Computed values

Compound  Symmetry  Case  Method  Remark  Result  measured
Cu2CoGaSe4  Fmm2, #42  ferromagnetic alignment  LDA  -  volume per atom 19.7 Å^3/atom  -
N  P63/mmc  at 1.5 GPa  r²SCAN+rVV10  -  median of the optical transition energies 11.90 eV  -
Sn2Si5C  I-4  -  vdW-DF-cx  -  calculated band gap 0.29 eV  -
TiV5Cr2  I4/mmm, #139  -  PBEsol  without LO-TO splitting  highest Γ-point phonon frequency 303 cm-1  -
FeCo3Ge  Cmcm, #63  under an applied pressure of 2 GPa  r2SCAN  -  volume per atom 11.3 Å^3/atom  -
CrAg5  Cmmm, #65  -  PBEsol  -  net spin moment 0.72 μ_B/atom  -
CsKPH5  Cm, #8  -  PET-MAD-S 1.6 (machine-learned potential)  -  incompressibility 8 GPa  -
Co4Rh5Zn  P4/mmm, #123  -  MACE-MPA-0 (machine-learned potential)  without LO-TO splitting  highest Γ-point phonon frequency 229 cm-1  -
BTe  Fmm2, #42  -  HSE06  -  calculated band gap 1.99 eV  -
W4Ru2CoCu  Amm2, #38  -  r2SCAN  -  volume per atom 14.1 Å^3/atom  -
IrNi  Pm-3m, #221  -  PET-OMat-S (machine-learned potential)  -  elastic stiffness c11 224.5 GPa; elastic stiffness c12 282.8 GPa; elastic stiffness c44 192.2 GPa  -
ZnH2  P42/mnm, #136  -  MACE-MPA-0 (machine-learned potential)  -  volume per atom 8.9 Å^3/atom  -
CdGeBr4  C2/m, #12  -  rev-vdW-DF2  -  electron effective mass m* 0.44 m_0  -
C18H10F6  P-1  -  rVV10  -  volume per atom 10.0 Å^3/atom  volume 10.45 Å³/atom (183 K, diffraction)
ordered Zr0.5Ti1.5B  P-1, #2  under biaxial strain of +1.5% in the (100) plane  r2SCAN  -  lattice parameter a 5.515 Å; cell length b 5.610 Å; unit-cell edge length c 6.319 Å; mass density 4.960 g cm⁻³; mean NN distance 2.196 Å; distance from zirconium to the closest atom in its first coordination shell 2.494 Å  -
AgCu4CoSn2  Pmm2, #25  under biaxial strain of +1% in the (010) plane  PBEsol  doubtful  density of electronic states g(E) within roughly 0.2 eV on either side of the Fermi level 0.550 states/eV per atom; electron spin polarization in an energy window around EF -23.57 %; maximum atom-resolved spin moment 0.552 μ_B; E(ε) − E(0) 1.699 meV atom⁻¹  -
Ag3Mn3VS8  R-3m, #166  under biaxial strain of +1.5% in the (0001) plane  PBEsol+DMFT  -  largest long-lived d-shell local moment in the paramagnetic state 3.605 μ_B; maximum equal-time d-shell moment 3.780 μ_B  -
C7H7ClN2S  P-1  at 2 GPa  r²SCAN+D3(BJ)  doubtful  electron effective mass m* 3.63 m_0  -
Cu3Au-type Ni3Sn  -  under biaxial strain of +1% in the (001) plane  OFR2  -  volume per atom 12.6 Å^3/atom  unstrained Ni3Sn (Pm-3m): volume 13.03 Å³/atom (diffraction)
Ga4Al2N5P  Cm, #8  -  r2SCAN  -  lattice parameter a 12.14 Å; cell length b 3.273 Å; unit-cell edge length c 7.769 Å; mass density 4.834 g cm⁻³; mean NN distance 1.961 Å; β (conventional cell) 105.1 deg  -
CsKCa2As2  P4mm, #99  -  PBEsol  -  hole conductivity effective mass (directional harmonic mean) 0.707 m_0; shear modulus (VRH average) 9.09 GPa; polycrystalline Young's modulus (Hill) 24.06 GPa; elastic stiffness c11 46.57 GPa; elastic stiffness c12 5.97 GPa  -
MgAsP  C222, #21  shear strain of +0.75% between the [001] and [010] directions  r2SCAN  -  median of the optical transition energies 4.383 eV; E(ε) − E(0) 0.123 meV atom⁻¹; shear stress component 0.227 GPa  -
Sn3Zn2SeTe4  R3m  -  rMS-RPBEl  -  density of electronic states g(E) within roughly 0.2 eV on either side of the Fermi level 0.153 states/eV per atom  -
Ir2Pb5  C2/c  -  r2SCAN  -  volume per atom 24.6 Å^3/atom  -
NiTiO3  R32, #155  -4.5% (0001) biaxial strain, out-of-plane dimension fixed  SevenNet-l3i5 (machine-learned potential)  not the ground state  E(ε) − E(0) 63.13 meV atom⁻¹; average in-plane stress (tensile positive) -25.32 GPa  -
Pt4Ni3  R3, #146  spin polarization neglected  HSE06  -  calculated band gap 0.00 eV  -
Rh4CuZnGa2  I4mm, #107  -  r2SCAN  -  density of electronic states g(E) within roughly 0.4 eV on either side of the Fermi level 0.576 states/eV per atom; relative energy taking the P4/mmm atomic ordering with 100% unlike-species pairs as zero 17.91 meV atom⁻¹  -
SeO2  P212121, #19  -  rev-vdW-DF2  -  volume per atom 14.5 Å^3/atom  SeO2 (P42/mbc): volume 14.65 Å³/atom (173 K, diffraction)
CaRuPb2O6  R3  R3 order with 43% unlike pairs  PBEsol  -  volume per atom 13.7 Å^3/atom  -
InGaPSb  P2221  -  r2SCAN  -  Debye temperature from elastic constants 279.1 K  -
Heusler TiRu2Al  Fm-3m, #225  -  HSE06  -  formation energy from the elements -0.98 eV per atom  -
Hf2TiSiC4  P3m1, #156  P3m1 ordering, 10% unlike pairs  PET-OMat-S (machine-learned potential)  -  volume per atom 14.0 Å^3/atom  -